Relaxed structures from a DFT study of interstitial Au in GeO2 (P42/mnm)

They can include metastable forms and reference structures, such as a clean host or a free molecule. Learned potentials proposed many of the starting structures, and made any amorphous part.

A periodic cell (AuGe32O64, charge +1), relaxed in r2SCAN with forces of up to 0.28 eV/Å left:
97
Lattice="0 8.8233 -5.7402 8.8233 0 -5.7402 -8.8233 0 -5.7402" pbc="T T T"
O 0.569 7.696 -15.683
O -1.428 7.49 -14.327
Ge -0.06 8.801 -14.32
O 0.867 3.636 -12.94
O -0.876 5.294 -12.925
Ge -2.223 6.605 -12.909
Ge 2.216 6.624 -12.909
O 5.255 7.948 -12.909
O -3.525 7.984 -12.94
O 0.855 7.963 -12.914
O 1.083 1.678 -11.582
O -1.339 3.074 -11.482
O 3.063 3.088 -11.485
Ge 4.421 4.421 -11.477
Ge -0.019 4.451 -11.499
O 5.744 5.744 -11.476
O -3.077 5.752 -11.481
O 1.344 5.777 -11.483
O -5.54 7.19 -11.549
O -1.363 7.488 -11.483
O 3.068 7.482 -11.482
O 7.38 7.453 -11.494
Ge 0.001 8.818 -11.476
Ge 8.625 8.767 -11.514
Ge -2.211 2.212 -10.051
O -3.539 3.537 -10.051
O -0.876 5.287 -10.051
Ge -2.202 6.611 -10.051
Ge 2.211 6.622 -10.053
O -0.873 0.849 -10.044
Ge 2.161 2.414 -10.014
O 5.278 3.544 -10.044
O 0.838 3.653 -10.032
O -5.255 5.181 -10.032
O 3.544 5.26 -10.045
Ge -6.586 6.425 -10.017
Ge 6.581 6.601 -10.027
O -3.537 7.965 -10.043
O 0.86 7.96 -10.047
O 5.25 7.96 -10.044
O -3.053 1.355 -8.609
O 1.33 1.366 -8.627
O -5.745 3.058 -8.623
O -1.336 3.077 -8.625
O 3.041 3.108 -8.578
O 7.495 3.079 -8.602
Ge -4.387 4.376 -8.598
Ge 4.426 4.401 -8.616
Ge 8.807 4.427 -8.618
Ge -0.027 4.451 -8.596
O -7.447 5.71 -8.577
O -3.078 5.745 -8.625
O 5.736 5.746 -8.602
O 1.334 5.767 -8.621
O -5.753 7.468 -8.636
O -1.36 7.466 -8.61
O 3.062 7.476 -8.608
Ge 0.003 8.813 -8.622
O -5.249 0.887 -7.164
O -0.846 0.875 -7.17
O 3.555 0.861 -7.176
Ge -2.168 2.232 -7.193
Ge 2.193 2.2 -7.167
Ge 6.63 2.22 -7.169
Ge -6.635 2.28 -7.212
O -3.541 3.542 -7.165
O 5.282 3.534 -7.182
O 0.844 3.559 -7.18
O 3.545 5.204 -7.195
O -5.257 5.267 -7.18
O -0.875 5.281 -7.165
Ge -2.246 6.591 -7.194
Ge 2.219 6.554 -7.205
O 0.831 7.935 -7.172
Ge -4.215 0.054 -5.766
O -2.966 1.366 -5.756
Ge 4.425 4.38 -5.755
Ge 4.407 0.007 -5.735
O 1.342 1.343 -5.741
O 5.772 1.336 -5.741
O 3.065 3.049 -5.743
O -1.335 3.082 -5.736
Ge -0.01 4.404 -5.738
O 1.344 5.734 -5.748
Au -6.647 0.047 -5.051
O -0.842 0.865 -4.305
O 3.549 0.865 -4.306
Ge -2.173 2.224 -4.288
Ge 2.198 2.204 -4.313
O 0.864 3.564 -4.305
O -0.87 5.28 -4.304
O -4.967 1.102 -4.22
Ge 4.405 0.011 -2.878
O 1.347 1.35 -2.87
Ge -4.353 0.016 -2.842
O -2.99 1.337 -2.848
O -0.901 0.83 -1.465

A periodic cell (AuGe32O64, charge +3), relaxed in r2SCAN with forces of up to 0.17 eV/Å left:
97
Lattice="0 8.8233 -5.7402 8.8233 0 -5.7402 -8.8233 0 -5.7402" pbc="T T T"
O 0.861 8.06 -15.754
O 1.121 5.862 -14.329
O -1.356 7.44 -14.33
Ge 4.405 8.813 -14.329
O 0.883 3.61 -12.891
O -0.971 5.196 -12.878
Ge -2.255 6.599 -12.902
O -3.573 7.971 -12.876
O 5.246 7.988 -12.887
O 0.861 8.059 -12.904
Ge 1.989 6.651 -12.798
O 3.24 5.207 -12.47
Ge -0.001 0.021 -11.489
O 1.281 1.39 -11.454
O -1.34 2.964 -11.46
Ge -0.081 4.364 -11.464
O 5.717 5.79 -11.496
O -5.834 7.468 -11.472
O -1.307 7.451 -11.49
Ge -4.502 8.795 -11.462
Ge 4.322 8.795 -11.456
Ge 4.428 4.373 -11.403
O -3.106 5.791 -11.422
O 1.093 5.86 -11.365
O 2.989 7.469 -11.447
O 7.517 7.45 -11.428
O -5.581 5.21 -10.447
Ge -2.261 2.014 -10.106
Ge -6.834 6.652 -10.12
Ge -2.19 6.766 -10.067
O -0.914 0.8 -10.037
Ge 2.195 2.168 -10.016
O -3.439 3.545 -10.038
O 0.872 3.583 -10.045
O 5.3 3.575 -9.999
O 3.487 5.228 -9.997
Ge 2.186 6.62 -10.014
Ge 6.568 6.598 -10.016
O -3.578 7.988 -10.031
O 0.875 8.021 -10.01
O 5.25 7.97 -10.042
O -1.07 5.129 -9.906
Ge -0.061 0 -8.589
O -3.103 1.309 -8.589
O 1.234 1.408 -8.588
O 5.691 1.359 -8.589
O -5.717 2.976 -8.589
O -1.369 2.985 -8.589
O 3.064 3.009 -8.588
Ge -2.635 4.291 -8.588
Ge 0.165 4.417 -8.589
Ge 4.368 4.412 -8.588
Ge 8.745 4.384 -8.589
Au -5.391 4.919 -8.587
O 1.276 5.83 -8.589
O 5.689 5.78 -8.589
O -3.137 5.965 -8.589
O -5.697 7.138 -8.589
O 3.06 7.437 -8.589
O -1.308 7.485 -8.589
Ge 4.363 8.784 -8.589
O -1.07 5.129 -7.272
O 3.431 0.729 -7.194
O -5.329 0.82 -7.165
Ge 2.195 2.169 -7.161
Ge 6.591 2.184 -7.173
O 5.3 3.575 -7.178
O 3.487 5.229 -7.181
Ge 2.186 6.62 -7.164
O 0.875 8.021 -7.169
O -0.915 0.801 -7.141
Ge -2.263 2.013 -7.072
Ge -6.644 2.195 -7.134
O -3.44 3.545 -7.14
O 0.872 3.584 -7.133
Ge -2.19 6.766 -7.111
O 5.654 1.327 -5.777
Ge 4.429 4.374 -5.775
O 1.094 5.859 -5.812
Ge -0.002 0.022 -5.69
O -3.169 1.328 -5.66
O 1.281 1.39 -5.724
O -5.679 2.941 -5.695
O 3.144 2.942 -5.742
O -1.34 2.964 -5.718
Ge -0.08 4.363 -5.714
O -0.924 0.819 -4.28
O 3.495 0.82 -4.273
Ge -2.232 2.184 -4.264
Ge 2.18 2.195 -4.303
O 0.884 3.61 -4.287
O -0.971 5.195 -4.3
O -5.393 0.728 -4.243
Ge 0.012 0.038 -2.849
O 1.29 1.408 -2.849
O -1.334 2.998 -2.849
O -0.924 0.818 -1.418

A periodic cell (AuGe32O64, charge +2, atomic moments summing to 0.9 μB), relaxed in r2SCAN with forces of up to 0.24 eV/Å left:
97
Lattice="0 8.8233 -5.7402 8.8233 0 -5.7402 -8.8233 0 -5.7402" pbc="T T T"
Ge 0 8.818 -17.215
O 0.855 7.968 -15.786
Ge -0.002 8.819 -14.357
Ge -0.056 4.475 -14.317
O 1.31 5.798 -14.338
O -1.352 7.471 -14.336
O 3.054 7.48 -14.348
O 0.852 3.596 -12.912
O -0.886 5.288 -12.887
Ge -2.234 6.592 -12.919
Ge 2.202 6.621 -12.926
O -3.535 7.958 -12.876
O 0.86 8.003 -12.867
O 5.279 7.954 -12.946
O 1.336 1.35 -11.484
O -1.337 3.084 -11.477
Ge -4.415 4.421 -11.472
Ge -0.019 4.409 -11.471
O 5.738 5.746 -11.48
O -3.098 5.75 -11.477
O 1.338 5.753 -11.489
O 3.171 7.354 -11.472
O -5.769 7.48 -11.483
O -1.427 7.468 -11.49
O -0.851 0.861 -10.046
Ge -2.173 2.23 -10.046
Ge 2.197 2.204 -10.046
O -3.565 3.545 -10.045
O 5.282 3.537 -10.045
O 0.883 3.58 -10.046
O 3.588 5.127 -10.048
O -5.319 5.249 -10.047
O -0.869 5.286 -10.045
Ge 2.291 6.317 -10.048
Ge -6.635 6.627 -10.045
Ge -2.259 6.602 -10.046
Ge 6.628 6.605 -10.045
O 0.556 7.827 -10.042
O 5.321 7.947 -10.045
O -3.581 7.973 -10.045
Ge -4.221 0.007 -8.565
Ge 4.388 0.012 -8.614
O -2.982 1.358 -8.592
O 1.334 1.35 -8.61
O 5.74 1.359 -8.594
O 3.076 3.033 -8.6
O -5.784 3.077 -8.607
O -1.335 3.084 -8.614
O 7.471 3.082 -8.612
Ge -4.418 4.423 -8.619
Ge -0.018 4.409 -8.62
Ge 4.439 4.361 -8.58
O -3.101 5.75 -8.615
O 5.739 5.747 -8.609
O 1.339 5.754 -8.604
O 3.198 7.323 -8.608
O -1.437 7.467 -8.598
Ge -0.203 8.821 -8.567
O -5.293 0.825 -7.233
O -0.898 0.869 -7.209
Ge -6.641 2.215 -7.163
Ge -2.192 2.242 -7.168
Ge 2.18 2.211 -7.189
Ge 6.627 2.241 -7.18
O -3.553 3.541 -7.204
O 0.852 3.597 -7.178
O -5.288 5.243 -7.176
O 3.534 5.235 -7.17
O -0.888 5.288 -7.205
Ge -2.241 6.59 -7.17
Ge 2.204 6.616 -7.164
O 0.86 8.006 -7.23
O 3.53 0.828 -7.122
O 5.271 3.541 -7.148
Ge -0.183 0.004 -5.784
Ge 4.585 0.01 -5.78
O -3.086 1.363 -5.755
O 5.835 1.357 -5.756
O 1.179 1.497 -5.757
O -5.746 3.032 -5.753
Ge -4.384 4.359 -5.771
Ge -0.057 4.477 -5.774
O 1.308 5.8 -5.752
O -1.352 7.469 -5.756
Ge -4.437 0.015 -5.733
O -1.351 3.084 -5.738
O 3.044 3.075 -5.749
Au 2.219 0.055 -4.252
O -5.291 0.863 -4.304
O -0.936 0.87 -4.306
O 3.907 1.035 -4.301
Ge -2.242 2.222 -4.305
Ge 2.077 2.53 -4.312
O 0.789 3.713 -4.307
O -0.897 5.296 -4.305
O 1.166 1.51 -2.854
O -0.9 0.869 -1.4

A periodic cell (AuGe32O64, charge +2, atomic moments summing to 0.9 μB), relaxed in r2SCAN with forces of up to 0.26 eV/Å left:
97
Lattice="0 8.8233 -5.7402 8.8233 0 -5.7402 -8.8233 0 -5.7402" pbc="T T T"
O 0.848 7.966 -15.78
Ge -0.007 4.418 -14.341
O 1.33 5.758 -14.342
O -1.353 7.481 -14.343
O 3.037 7.476 -14.343
Ge -0.016 8.819 -14.343
O 0.872 3.59 -12.893
O -0.866 5.277 -12.904
Ge -2.204 6.631 -12.914
Ge 2.182 6.61 -12.915
O -3.56 7.977 -12.892
O 0.846 7.965 -12.904
O 5.198 7.977 -12.9
Ge -0.004 0 -11.463
O 1.336 1.375 -11.473
O -1.355 3.03 -11.476
Ge -0.025 4.406 -11.484
O -3.108 5.755 -11.512
O 3.085 7.49 -11.514
O 3.062 3.084 -11.443
O 1.327 5.797 -11.413
O 5.727 5.752 -11.444
O -1.348 7.443 -11.417
O -5.757 7.496 -11.445
Ge -2.258 2.151 -10.069
O -1.051 5.107 -10.059
O -5.285 5.269 -10.053
O 3.645 5.267 -10.055
Ge -2.419 6.626 -10.084
Ge 2.409 6.615 -10.086
O -3.65 7.977 -10.052
O 5.263 7.971 -10.052
O -0.891 0.829 -10.049
Ge 2.2 2.199 -10.028
O -3.558 3.541 -10.036
O 0.829 3.543 -10.038
O 5.281 3.537 -10.033
Ge -6.64 6.612 -10.032
Ge 6.616 6.626 -10.033
O 1.002 8.14 -10.042
Au 0.017 6.563 -8.719
Ge -4.401 0.018 -8.604
Ge 4.361 0.02 -8.6
O -3.099 1.325 -8.604
O 5.752 1.335 -8.603
O 1.3 1.373 -8.6
O -1.417 2.917 -8.597
O -5.748 3.09 -8.604
O 3.052 3.08 -8.603
Ge -0.122 4.094 -8.584
Ge -4.447 4.402 -8.603
Ge 4.447 4.392 -8.6
O 1.706 5.58 -8.609
O -3.139 5.752 -8.6
O 5.769 5.762 -8.601
O 3.111 7.498 -8.601
O -1.645 7.62 -8.613
O -0.895 0.825 -7.156
O -5.288 0.88 -7.171
O 3.525 0.875 -7.171
Ge 2.205 2.201 -7.175
Ge 6.6 2.212 -7.175
O -3.56 3.536 -7.17
O 0.84 3.543 -7.152
O 5.279 3.536 -7.169
O -5.291 5.262 -7.152
O 3.627 5.267 -7.153
O 0.948 8.072 -7.183
Ge -2.263 2.146 -7.132
Ge -6.589 2.266 -7.138
O -1.011 5.136 -7.148
Ge -2.374 6.62 -7.127
Ge 2.368 6.61 -7.126
O 5.735 1.333 -5.759
O 3.067 3.082 -5.757
O 1.325 5.791 -5.78
O -1.346 7.447 -5.778
Ge -4.451 0.034 -5.74
Ge 0 0.011 -5.744
Ge 4.388 0.031 -5.73
O -3.092 1.331 -5.702
O 1.332 1.387 -5.738
O -1.357 3.03 -5.729
Ge -4.394 4.383 -5.741
Ge -0.026 4.414 -5.713
Ge 4.419 4.382 -5.728
O -5.304 0.875 -4.292
O -0.863 0.874 -4.303
O 3.537 0.876 -4.3
Ge -2.223 2.215 -4.288
Ge 2.233 2.26 -4.326
O 0.869 3.586 -4.305
O -0.871 5.274 -4.293
Ge 0.087 0.303 -2.858
O 1.384 1.493 -2.857
O -1.326 3.046 -2.859
O -0.863 0.873 -1.418

A periodic cell (AuGe32O64, charge +1), relaxed in r2SCAN with forces of up to 0.40 eV/Å left:
97
Lattice="0 8.8233 -5.7402 8.8233 0 -5.7402 -8.8233 0 -5.7402" pbc="T T T"
O 0.842 7.997 -15.77
O 1.304 5.857 -14.356
O -1.4 7.527 -14.359
O -0.97 5.35 -13.097
Ge -2.344 6.664 -12.979
Ge 2.256 6.663 -12.946
O -3.547 8.016 -12.874
O 0.855 7.971 -12.902
O 5.263 7.96 -12.906
Au 0.169 3.221 -11.54
Ge 4.413 4.41 -11.465
Ge -0.294 5.439 -11.472
O -3.077 5.782 -11.465
O 5.735 5.772 -11.466
O 1.402 5.863 -11.465
O -1.208 7.253 -11.465
O -5.762 7.494 -11.466
O 3.085 7.465 -11.465
O 7.47 7.468 -11.465
Ge 4.387 8.791 -11.466
Ge 8.796 8.803 -11.464
O -1.816 3.147 -11.444
O -0.884 0.895 -10.054
O -3.543 8.016 -10.052
Ge -2.332 2.177 -10.008
Ge 2.292 2.198 -9.966
O -3.601 3.594 -9.995
O 5.288 3.587 -10.024
O -5.313 5.28 -10.035
O 3.514 5.253 -10.034
Ge -6.639 6.641 -10.045
Ge 6.606 6.617 -10.044
Ge -2.339 6.66 -9.954
Ge 2.255 6.659 -9.986
O 0.858 7.973 -10.024
O 5.26 7.958 -10.026
O -0.969 5.33 -9.849
O 1.172 3.655 -9.729
O -5.607 2.949 -8.659
Ge -0.023 0.023 -8.601
Ge 4.406 0.011 -8.577
O -3.096 1.343 -8.565
O 1.343 1.335 -8.571
O 5.731 1.35 -8.615
O -1.337 3.032 -8.605
O 7.497 3.038 -8.575
Ge -4.451 4.421 -8.59
Ge 4.372 4.419 -8.596
O -3.15 5.801 -8.557
O 1.309 5.84 -8.579
O 5.669 5.803 -8.635
O -5.73 7.485 -8.626
O -1.393 7.518 -8.575
O 3.091 7.48 -8.564
O 3.194 2.966 -8.538
Ge 0.033 4.376 -8.541
O -7.581 3.699 -7.494
O -5.274 0.825 -7.17
O 3.514 0.814 -7.155
Ge -6.505 2.194 -7.225
Ge 6.495 2.183 -7.164
O -3.537 3.584 -7.161
O 5.227 3.592 -7.189
O -5.305 5.259 -7.156
O -0.882 5.256 -7.157
O 3.513 5.28 -7.152
O 0.841 7.993 -7.161
O -0.9 0.817 -7.134
Ge -2.209 2.227 -7.149
Ge 2.218 2.202 -7.15
O 0.89 3.563 -7.109
Ge -2.215 6.618 -7.148
Ge 2.182 6.634 -7.146
Ge -4.438 0.035 -5.72
Ge 0.049 0.041 -5.723
O -7.432 1.319 -5.728
O 5.665 1.283 -5.72
O -3.092 1.378 -5.721
O 1.346 1.357 -5.724
O -5.701 3.014 -5.723
O 3.089 3.035 -5.724
O -1.334 3.056 -5.721
Ge -0.005 4.426 -5.728
Ge 4.385 4.409 -5.723
O 1.305 5.804 -5.725
O -5.278 0.834 -4.278
O -0.898 0.82 -4.31
O 3.509 0.807 -4.294
Ge -2.208 2.229 -4.291
Ge 2.217 2.202 -4.3
O 0.891 3.566 -4.343
O -0.883 5.257 -4.299
Ge 4.404 0.003 -2.875
O 1.339 1.347 -2.87
Ge 0.036 4.388 -2.917
Ge -0.022 0.022 -2.846
O -0.892 0.887 -1.394

A periodic cell (AuGe32O64, charge +1), relaxed in r2SCAN with forces of up to 0.32 eV/Å left:
97
Lattice="0 8.8233 -5.7402 8.8233 0 -5.7402 -8.8233 0 -5.7402" pbc="T T T"
O 0.792 7.963 -15.774
O 1.273 5.805 -14.329
O -1.366 7.468 -14.329
O 2.975 7.53 -14.328
Ge -0.007 8.797 -14.329
O 0.851 3.525 -12.918
O -0.873 5.248 -12.894
Ge -2.225 6.594 -12.909
O -3.581 7.925 -12.9
O 5.217 7.928 -12.897
O 0.792 7.963 -12.884
Ge 2.154 6.715 -12.828
O 3.634 5.615 -12.579
O -1.34 3.012 -11.481
O 2.995 3.076 -11.474
Ge -0.021 4.389 -11.465
O -3.018 5.719 -11.479
O -1.377 7.499 -11.491
O -5.905 7.612 -11.52
Ge -4.445 8.783 -11.456
Ge 4.378 8.783 -11.462
Ge 8.789 8.815 -11.479
O 1.302 1.319 -11.434
Ge 4.34 4.445 -11.4
O 1.296 5.754 -11.44
O 7.445 7.499 -11.427
O 2.919 7.612 -11.398
Ge -0.034 8.816 -11.44
O -5.187 5.618 -10.34
O -3.522 3.444 -10.214
Ge -2.202 2.07 -10.1
Ge -6.669 6.716 -10.089
Ge -2.203 6.666 -10.07
O -0.852 0.862 -10.001
Ge 2.187 2.201 -10.017
O 0.78 3.513 -10.001
O 5.217 3.531 -10.018
O -0.895 5.265 -10.027
O 3.52 5.298 -9.972
Ge 2.159 6.628 -10.013
Ge 6.597 6.594 -10.009
O -3.607 7.928 -10.02
O 0.772 7.926 -10.019
O 5.242 7.925 -10.018
Ge 4.37 0.001 -8.589
O -3.086 1.336 -8.589
O 1.333 1.322 -8.588
O 5.728 1.325 -8.59
O -5.716 2.59 -8.588
O 3.018 3.074 -8.588
O 7.428 3.052 -8.589
O -1.607 3.199 -8.589
Ge -3.431 4.117 -8.589
Ge 4.385 4.406 -8.589
Ge 8.76 4.381 -8.589
Ge -0.001 4.457 -8.589
Au -5.65 4.582 -8.592
O 5.759 5.719 -8.589
O -3.002 5.813 -8.589
O 1.312 5.759 -8.589
O -1.397 7.491 -8.589
O 2.997 7.495 -8.588
Ge -0.075 8.797 -8.589
Ge 4.369 8.794 -8.589
O -0.853 0.863 -7.177
O 3.54 0.871 -7.15
Ge 2.188 2.202 -7.158
Ge 6.574 2.193 -7.166
O 0.781 3.514 -7.177
O 5.217 3.53 -7.16
O -0.895 5.266 -7.151
O 3.52 5.297 -7.206
Ge 2.159 6.627 -7.164
O 0.771 7.925 -7.159
O -5.275 0.808 -7.123
Ge -6.684 2.079 -7.14
Ge -2.203 2.071 -7.079
Ge -2.203 6.665 -7.109
O -3.523 3.444 -6.965
O 5.756 1.262 -5.755
Ge 4.341 4.445 -5.778
O -3.067 1.262 -5.682
O 1.302 1.319 -5.743
O -1.34 3.012 -5.698
O 2.996 3.077 -5.702
Ge -0.02 4.389 -5.713
O -3.019 5.72 -5.699
O 1.297 5.753 -5.737
O -0.91 0.845 -4.29
O 3.548 0.808 -4.314
O -5.283 0.87 -4.287
Ge 2.139 2.08 -4.296
Ge -2.248 2.194 -4.273
O 0.851 3.524 -4.259
O -0.874 5.248 -4.285
O 1.237 1.256 -2.848
O -0.91 0.845 -1.408

A periodic cell (AuGe78O156, charge +3), relaxed in r2SCAN with forces of up to 0.11 eV/Å left:
235
Lattice="0 13.235 2.8701 -13.235 0 2.8701 8.8233 4.4117 11.4803" pbc="T T T"
O -5.28 0.863 1.432
O -0.901 0.879 1.449
Ge -2.206 2.24 1.434
O -0.868 5.269 1.439
O -7.479 1.359 2.87
O -3.065 1.389 2.872
O 1.322 1.36 2.871
O -10.181 3.032 2.867
O -5.751 3.06 2.87
O -1.336 3.072 2.872
Ge -4.39 4.386 2.855
Ge -0.002 4.411 2.869
O -3.078 5.761 2.877
O 1.329 5.768 2.871
O -5.73 7.398 2.869
O -1.348 7.455 2.878
Ge -0.049 8.818 2.873
O -3.127 10.195 2.903
Ge -6.609 6.411 4.22
O -9.735 0.82 4.287
Ge -11.065 2.21 4.3
Ge -6.614 2.213 4.308
Ge -2.184 2.218 4.308
Ge 2.19 2.198 4.309
O -3.528 3.549 4.296
O -12.374 3.572 4.3
O -7.961 3.557 4.296
O 0.871 3.563 4.303
O -9.696 5.245 4.305
O -5.244 5.218 4.313
O -0.855 5.26 4.312
Ge -11.052 6.591 4.284
Ge -2.188 6.581 4.306
Ge 2.187 6.589 4.326
O -7.832 7.939 4.269
O -3.551 7.969 4.303
O 0.884 8.01 4.306
O -0.905 9.673 4.31
Ge -2.194 11.077 4.289
Ge -6.575 11.194 4.254
O -3.54 12.414 4.304
O 0.818 12.464 4.287
O -5.405 9.593 4.4
O -7.495 1.36 5.735
O -10.172 3.03 5.732
O 3.055 3.047 5.741
O -5.752 3.057 5.744
O -1.334 3.067 5.742
Ge -4.367 4.349 5.742
Ge -8.854 4.371 5.738
Ge 0.011 4.398 5.744
O -7.471 5.722 5.738
O -3.084 5.761 5.742
O -10.139 7.393 5.74
O -5.773 7.429 5.74
O 3.123 7.422 5.74
O -1.365 7.472 5.737
Ge -7.096 8.669 5.742
Ge -0.025 8.83 5.748
Ge -4.22 8.877 5.74
Au -9.747 9.336 5.741
O -12 10.262 5.742
O -3.07 10.255 5.74
O -7.511 10.372 5.739
O -10.103 11.688 5.739
O -5.719 11.934 5.741
O -1.336 11.902 5.74
Ge -8.812 13.287 5.738
Ge -4.373 13.294 5.742
O 1.331 5.77 5.75
O 1.21 10.268 5.792
Ge -0.027 13.273 5.763
O -5.409 9.595 7.078
Ge -6.622 2.197 7.181
O -3.528 3.544 7.183
O 5.262 3.545 7.183
O -7.96 3.56 7.178
O 0.871 3.556 7.18
O -9.694 5.247 7.169
O -5.245 5.219 7.166
O 3.529 5.245 7.182
O -0.857 5.256 7.171
Ge -2.184 6.584 7.178
Ge 2.212 6.618 7.182
O -7.837 7.942 7.211
O -3.555 7.971 7.175
O 0.864 7.982 7.164
O -0.913 9.66 7.183
O 3.55 9.686 7.218
Ge 2.19 11.036 7.207
Ge -2.185 11.067 7.194
Ge -6.574 11.195 7.228
O -7.977 12.411 7.182
O -3.536 12.41 7.176
O 0.846 12.405 7.186
O -5.278 14.095 7.183
O -0.881 14.098 7.189
Ge -6.609 6.412 7.258
Ge -11.185 11.142 7.266
O -9.863 9.723 7.584
O -5.759 3.059 8.61
O -1.339 3.064 8.605
Ge -8.859 4.373 8.621
Ge -4.391 4.38 8.621
Ge 0.01 4.409 8.609
Ge 4.403 4.41 8.613
O -3.086 5.768 8.602
O 1.338 5.768 8.61
O 5.74 5.776 8.616
O -5.736 7.408 8.608
O -1.353 7.464 8.601
O 3.068 7.474 8.612
Ge -4.435 8.798 8.616
Ge -0.014 8.819 8.608
Ge 4.393 8.839 8.639
O -7.458 10.197 8.583
O -3.133 10.195 8.579
O 1.321 10.18 8.618
O -5.709 11.9 8.645
O -1.345 11.881 8.626
O 3.059 11.89 8.621
O -10.232 11.953 8.642
Ge 0.004 13.239 8.614
Ge 4.409 13.234 8.618
Ge -8.849 13.265 8.628
Ge -4.377 13.275 8.621
O -3.064 14.613 8.609
O 1.332 14.591 8.614
O -7.515 5.727 8.662
Ge -8.785 8.803 8.687
O -3.552 3.571 10.046
O -5.294 5.258 10.03
O -0.868 5.278 10.028
O 3.544 5.275 10.044
Ge -2.218 6.618 10.039
Ge 2.196 6.621 10.044
Ge 6.597 6.648 10.044
O -3.551 7.979 10.04
O 0.85 7.968 10.04
O -5.304 9.658 10.027
O -0.896 9.661 10.037
Ge -2.229 11.019 10.043
Ge 2.194 11.029 10.046
O -7.973 12.379 10.036
O -3.538 12.397 10.048
O 0.861 12.38 10.042
O 5.278 12.383 10.048
O -5.275 14.094 10.047
O -0.868 14.086 10.033
Ge -2.186 15.436 10.045
O 0.855 3.553 10.058
Ge -6.61 6.612 10.076
O -7.932 7.977 10.075
O 5.267 7.984 10.051
O 3.534 9.683 10.06
Ge -6.629 11.027 10.063
O -9.692 14.102 10.059
O 3.544 14.084 10.051
Ge 2.204 15.43 10.05
Ge -4.454 4.434 11.461
Ge -0.025 4.443 11.462
Ge 4.437 4.46 11.473
Ge 8.747 4.489 11.475
O -3.095 5.769 11.47
O 1.332 5.765 11.483
O 5.755 5.794 11.483
O -5.75 7.477 11.485
O -1.35 7.45 11.479
O 3.064 7.475 11.477
O 7.48 7.483 11.477
Ge -4.418 8.834 11.479
Ge -0.017 8.814 11.472
Ge 4.403 8.831 11.48
O -7.488 10.179 11.488
O -3.094 10.189 11.476
O 1.33 10.168 11.473
O 5.746 10.178 11.484
O -5.75 11.874 11.478
O -1.339 11.867 11.474
O 3.077 11.873 11.474
Ge -4.416 13.234 11.483
Ge -0.012 13.228 11.453
Ge 4.41 13.231 11.481
O -7.491 14.587 11.479
O -3.075 14.592 11.471
O 1.338 14.578 11.478
O 5.733 14.591 11.487
O 3.068 16.282 11.489
O -0.912 5.231 12.929
O -5.316 5.291 12.898
Ge -2.242 6.625 12.905
Ge 2.204 6.633 12.907
O -3.554 7.985 12.913
O 0.843 7.951 12.908
O 5.279 7.975 12.906
O -0.891 9.65 12.904
O -5.286 9.68 12.912
O 3.546 9.659 12.92
Ge -6.621 11.032 12.92
Ge -2.205 11.032 12.908
Ge 2.222 11.007 12.881
Ge 6.61 11.022 12.915
O -3.536 12.399 12.927
O 0.897 12.373 12.887
O 5.277 12.383 12.923
O -5.311 14.067 12.906
O -0.855 14.082 12.871
O 3.525 14.063 12.932
O 7.916 14.076 12.923
Ge -6.627 15.438 12.916
Ge -2.208 15.435 12.888
Ge 2.196 15.433 12.901
Ge 6.584 15.44 12.915
O 5.28 16.813 12.918
O -3.108 5.782 14.345
Ge -4.427 8.834 14.346
Ge -0.042 8.785 14.335
O 1.314 10.128 14.295
O -3.086 10.186 14.34
Ge -4.44 13.237 14.347
Ge 0.044 13.204 14.274
Ge 4.389 13.205 14.343
O -3.196 14.672 14.303
O 3.116 16.309 14.318
O 7.474 16.306 14.335
O -1.399 16.355 14.319
O -1.284 11.826 14.351
O -5.752 11.873 14.359
O 1.369 14.602 14.379
O -5.761 16.289 14.355
O -1.033 14.129 15.376
Ge -2.36 15.552 15.694
O -3.522 12.424 15.791
O 0.847 16.822 15.779
O -3.59 16.876 15.8
